Computed values

compound & space group & system & functional & remark & result & measured \\
\hline
SrPbGe$_{2}$O$_{6}$ & Fm$\bar{3}$m & -1.5% uniaxial strain along [111] & DFT-HSE06 & - & calculated smallest direct gap 2.002 eV; energy relative to the unstrained cell 3.164 meV/atom; uniaxial stress, positive in tension -5.819 GPa & - \\
LaAlSiO & P6$_{3}$mc & at 2.5 GPa & DFT-HSE06 & - & calculated smallest direct gap 1.550 eV; hole mass (harmonic mean over directions) 0.611 m_e & - \\
Sn2HfBr8 & C2/m & - & vdW-DF2 & - & calculated smallest direct gap 2.316 eV & - \\
In$_{2}$Ga$_{4}$Te$_{5}$Se & Cm & - & r2SCAN0 & - & calculated smallest direct gap 2.348 eV & - \\
ordered Si$_{0.2}$Ge$_{0.8}$ & R$\bar{3}$m & at 4.5 GPa & evGW0@r2SCAN & - & calculated smallest direct gap 1.263 eV & Si0.2Ge0.8 (hexagonal (lonsdaleite, 2H) random alloy, P63/mmc): band gap 0.57 eV (nanostructure, 4 K, photoluminescence) \\
CdBi2S4 & R-3m & +1.5% uniaxial strain along [1-100] & TASK & - & calculated smallest direct gap 1.991 eV & - \\
ordered Sr$_{2}$Li$_{2}$As$_{0.5}$P$_{0.5}$Bi & P$\bar{6}$m2 & - & LDA+U & - & calculated smallest direct gap 0.813 eV & - \\
LiSnNO & Pmmn & - & DFT-HSE06 & - & calculated smallest direct gap 2.367 eV & - \\
Sn3Se2Te & Cmc21 & - & CAM-B3LYP & doubtful & calculated smallest direct gap 2.979 eV & - \\
CsNa2TaSe3O & Cm & at 1 GPa & DFT-HSE06 & - & calculated smallest direct gap 3.504 eV; hole mass (harmonic mean over directions) 1.071 m_e & - \\
Cs2RbKCd4Sb4 & C2/m & at 2 GPa & DFT (LDA) & doubtful: the gap is so narrow that the bands may be crossed or inverted & calculated smallest direct gap 0.130 eV & - \\
zirconium oxide ZrO$_{2}$ & Pbcn & - & DFT-r2SCAN & - & calculated smallest direct gap 4.838 eV & ZrO2 (monoclinic, P21/c): smallest direct gap 5.3 eV (electron energy loss spectroscopy) \\